HSE06 gives CdGaIO6 [P-31c] a calculated Eg (direct) of 3.51 eV, a calculated Eg (with SOC) of 3.43 eV and a calculated spin-orbit-corrected direct band-gap energy of 3.52 eV.
As measured, Mg2SiO4 (Pnma) has an optical gap of 8.4 eV (optical absorption and reflectivity). GW (G₀W₀@r2SCAN) predicts that γ-Mg2SiO4 has a calculated Eg (direct) of 8.66 eV, a Z(VBM) of 0.82 and a renormalisation factor Z at the conduction-band minimum of 0.86.